DFT results

Compound; Symmetry; observed; Theory; Result
1T-ZrSe2; P-3m1; band gap 1.18 eV; HSE06; calculated VBM–CBM gap 1.1 eV
SiAs4Te7; #164; -; r2SCAN+rVV10; heat of formation 0.0 eV atom⁻¹
CsCl-type AlY(211) surface; -; -; r²SCAN; γ_surf 1.3 J/m^2
Al2CoMn2B2; #65; -; r²SCAN; "D_calc 5.72 g/cm3; formation energy with respect to competing phases 19 meV/atom; atomisation energy per atom 4.83 eV atom⁻¹; density of states at the Fermi energy 0.37 per eV per atom"
VMg4O5; #139; -; r2SCAN+U; "D_calc 3.99 g/cm3; formation energy with respect to competing phases 9 meV/atom"
BaB4S7; #31; -; G0W0 from r2SCAN, before the exciton; calculated G₀W₀ quasiparticle gap (excitonic effects neglected) 4.25 eV
AgCr2S4; Fd-3m; -; r²SCAN; calculated VBM–CBM gap 0.0 eV
AlFe6Ge; #123; -; r2SCAN with spin-orbit coupling in second variation; μ_orb of the most magnetic atom (r2SCAN) 0.047 μ_B
MgNa2GeO4; #82; -; r²SCAN; bulk elastic modulus 68 GPa
indium orthovanadate; #63; -; r2SCAN+rVV10; heat of formation -2.3 eV atom⁻¹
BaSeF; #12; -; diffusion Monte Carlo on cohesion (with LDA's fixed nodes); DMC cohesive energy 4.74 eV atom⁻¹
As4S; #51; -; r²SCAN; net magnetization 0.0 Bohr magnetons per atom